Simulation summary

Li2TaNbO6 [Amm2] by PBEsol (remark: doubtful) → electron effective mass m* 2.50 m_e
HfTi₂Nb₂N₅ [#160], +2% [0001] uniaxial strain by MACE-MPA-0 (machine-learned potential) → E(ε) − E(0) 2.733 meV per atom, longitudinal stress in uniaxial tension (+) or compression (−) 4.201 GPa
TaNb₂Ru₉ [#123], -2.4% [110] uniaxial strain by PBE → a-axis length 3.848 Å, lattice parameter c 11.84 Å, crystallographic density D_x 12.09 g/cc, nearest-neighbor distance averaged over all atoms 2.686 Å, shortest Ta–neighbor distance in the first coordination shell 2.686 Å, longest Ta bond length in the first coordination shell 2.758 Å
BaCaHfZrO₆ [#82], (100) biaxial strain, ε = -0.5% by PBEsol → cell volume per atom 13.5 Å3/atom
Ni2Y [Fd-3m] by r2SCAN → DOS within ~0.2 eV of E_F 0.489 states/eV per atom, Voigt–Reuss–Hill shear modulus 49.27 GPa, E_Hill 131.0 GPa, elastic constant C11 177.4 GPa, elastic constant C12 103.2 GPa, elastic constant C44 59.56 GPa
Ga₃N₂Sb [#156] by PBE → DOS within ~0.4 eV of E_F 0.183 states/eV per atom
ZrSSe [#156] by PBE+D3(BJ) (remark: doubtful) → static relative permittivity 43.6
ZnSnO₃ [#161], (0001) biaxial strain, ε = +3% by PBE → softest optical mode frequency at q = 0 (negative if unstable) 93.88 cm-1
TiNiSi [F-43m] by PBEsol → cell volume per atom 14.0 Å3/atom; vs measured: TiNiSi (Pnma): volume 13.19 Å³/atom (diffraction)
Cu₂Se [#224] by WC → electron effective mass m* 0.32 m_e
Ti₂NbVN₄ [#47], (001) biaxial strain, ε = -3% by r2SCAN → longest N bond length in the first coordination shell 2.183 Å, perpendicular strain ε_⊥ along the (001) normal 2.562 %
NbWO₄ [#31] by r2SCAN+rVV10 → calculated VBM–CBM gap 0.00 eV